Computed values

* monoclinic Cu2HgGeSeTe3 (Cm): PBEsol average volume per atom 26.6 A^3/atom
* orpiment (As2S3) (P2_1/c), -2.4% strain applied along the [001] axis: rev-vdW-DF2 average volume per atom 22.6 A^3/atom [experimental value: unstrained As2S3 (P21/c): volume 23.14 Å³/atom (diffraction)]
* rhombohedral Rh4As4Te3Se (R3): PBEsol average volume per atom 18.9 A^3/atom
* trigonal LaAg3Sb2 (P-3m1): PBEsol average volume per atom 22.7 A^3/atom
* rhombohedral InGa3N2As2 (R3m), at a pressure of 12 GPa: PBEsol average volume per atom 14.9 A^3/atom
* trigonal Pb4Mg2Se5Te (P-3m1), +2.4% equibiaxial strain in (11-20): PET-OMAD-S (machine-learned potential) average volume per atom 27.3 A^3/atom
* monoclinic HfTi3Co2Au2 (Cm), at a pressure of 5 GPa: PBEsol average volume per atom 14.9 A^3/atom
* CaLaCo2Si4 (Amm2): PET-OMat-S (machine-learned potential) average volume per atom 17.5 A^3/atom
* monoclinic Hf3Ta2Co2 (C2/m), at a pressure of 8 GPa: r2SCAN average volume per atom 16.6 A^3/atom
* cubic NbMo4Co (F-43m): r2SCAN (remark: not the ground state; doubtful) average volume per atom 16.4 A^3/atom
* triclinic BaAg2SnTeS2Se (P1): PBEsol average volume per atom 27.0 A^3/atom
* cubic PbSe (Pm-3m), at a pressure of 4 GPa: r2SCAN average volume per atom 25.0 A^3/atom [experimental value: PbSe (Fm-3m) at ambient pressure: volume 28.45 Å³/atom (120 K, diffraction)]
* Ti2AlN (P63/mmc), -1.6% uniaxial strain along [0001]: r2SCAN average volume per atom 13.0 A^3/atom
* orthorhombic SrCaIrPtSn4 (Amm2), +0.5% equibiaxial strain in (001): HSE06 average volume per atom 23.6 A^3/atom
* Mg3La4Ge (P4/mmm), +0.5% biaxial strain in the (110) plane: r2SCAN average volume per atom 30.3 A^3/atom
* orthorhombic Li2HgBr4 (Ama2): PBEsol average volume per atom 27.8 A^3/atom
* monoclinic Pb2MgWO6 (P2_1/c): PBEsol average volume per atom 12.6 A^3/atom [experimental value: Pb2MgWO6 (Pnma): volume 12.90 Å³/atom (diffraction)]
* Ba2SnBi5 (I4mm): PBEsol average volume per atom 32.7 A^3/atom
* cubic TaRhNi4 (F-43m), +2% equibiaxial strain in (111): PET-OMat-S (machine-learned potential) average volume per atom 12.5 A^3/atom
* triclinic C24H12Cl4N4O2S8 (P-1), at a pressure of 2 GPa: HSE06+D3(BJ) average volume per atom 11.4 A^3/atom [experimental value: C24H12Cl4N4O2S8 (P-1) at ambient pressure: volume 13.26 Å³/atom (293 K, diffraction)]
* tetragonal Ni3CdAl2 (P4/mmm): PET-OMat-S (machine-learned potential) average volume per atom 13.1 A^3/atom
* orthorhombic NiAu8In5 (Amm2): PBEsol average volume per atom 18.2 A^3/atom
* cubic PbTi2ZrO6 (Fm-3m), at a pressure of 8 GPa: r2SCAN average volume per atom 11.4 A^3/atom
* rhombohedral RuBi6O12 (R-3): r2SCAN average volume per atom 15.0 A^3/atom
* tetragonal Ti4ZnRh (P4/nmm): PET-OMAD-S (machine-learned potential) average volume per atom 15.3 A^3/atom
* orthorhombic AgZnGa2 (Cmcm): r2SCAN+SOC average volume per atom 17.6 A^3/atom
* tetragonal Ni2Cu2Al3 (I4mm): PET-OMat-S (machine-learned potential) average volume per atom 12.4 A^3/atom
* monoclinic MnCr2Co3 (C2/m): r2SCAN+rVV10 average volume per atom 10.3 A^3/atom
* Y5ScNi2Zn4 (C2/m), +2% biaxial strain in the (001) plane: HSE12s average volume per atom 21.8 A^3/atom
* monoclinic NbVIr10 (C2/m): PBEsol average volume per atom 14.1 A^3/atom
* HfNi3Si4 (Pm), -4.5% biaxial strain in the (010) plane: r2SCAN-L average volume per atom 13.2 A^3/atom
* trigonal LiMnIrO6 (P-31m): r2SCAN average volume per atom 10.4 A^3/atom